BiScO4 (Cmmm) | the RPA on the bulk modulus (on r2SCAN's orbitals) | bulk modulus K calculated within the RPA: 162.4 GPa
RbGe (P-43n) | r2SCAN meta-GGA | volume per atom: 36 Å³ per atom [expt.: volume = 35.92 Å³/atom (296 K, diffraction)]
BiAgSCl2 (Cmcm) | r2SCAN+rVV10 | shear modulus μ: 18 GPa | Young's modulus E: 49 GPa
Bi2Ba3O6 (I4/mmm) | r2SCAN+rVV10 | shear modulus μ: 33 GPa | Young's modulus E: 88 GPa
MgZnS2 (P-4m2) | HSE06 hybrid DFT | volume per atom: 21 Å³ per atom
Mn3Mo2Si (11-22) surface (P63/mmc) | r2SCAN meta-GGA | surface energy γ: 2.2 J/m²
Co4Fe3Ge (P4/mmm) | r2SCAN meta-GGA | shear modulus μ: 111 GPa | Young's modulus E: 281 GPa
SnCu4S4 (Pnma) | HSE06 hybrid DFT | calculated VBM–CBM gap: 0.6 eV [expt.: band gap = 0.92 eV]
wolframite-type WMgO4 (P2/c) | r2SCAN+U | density ρ: 6.89 g/cc | E_compound − E_competing phases: -100 meV per atom [expt.: density = 6.89 g/cm³]
Sc2IrO6 (P42/mnm) | r2SCAN+DMFT at 600 K | magnetic-ion contribution to the states at the poorer edge of the DMFT gap (0 if there is no gap or a wide band sets it): 0.00 %
Ga3ZnCa2 (Cm) | r2SCAN meta-GGA | density ρ: 4.73 g/cc | E_compound − E_competing phases: 0 meV per atom | cohesive energy E_c: 2.91 eV/atom | electronic DOS g(E_F): 0.31 per eV per atom
ReNa5O6 (C2/m) | r2SCAN meta-GGA | density ρ: 4.65 g/cc | E_compound − E_competing phases: -115 meV per atom | cohesive energy E_c: 4.41 eV/atom
MoSeS (P-3m1) | HSE06, with r2SCAN's spin-orbit correction | calculated band gap E_g in the photovoltaic cell: 1.29 eV [expt.: MoSeS (P3m1): band gap = 1.96 eV (film, 1 layer, 13 K, scanning tunnelling spectroscopy)]
layered CrLiO2 (R-3m) | HSE06 hybrid DFT | calculated direct gap E_g^dir: 5.04 eV | density ρ: 4.35 g/cc | E_compound − E_competing phases: -145 meV per atom
BeCu2SiS4 (I-42m) | r2SCAN meta-GGA | density ρ: 3.66 g/cc | E_compound − E_competing phases: 34 meV per atom | cohesive energy E_c: 4.20 eV/atom
Al4CoFe2 (I4/mmm) | r2SCAN meta-GGA | density ρ: 4.90 g/cc | E_compound − E_competing phases: 122 meV per atom | cohesive energy E_c: 4.27 eV/atom | electronic DOS g(E_F): 0.47 per eV per atom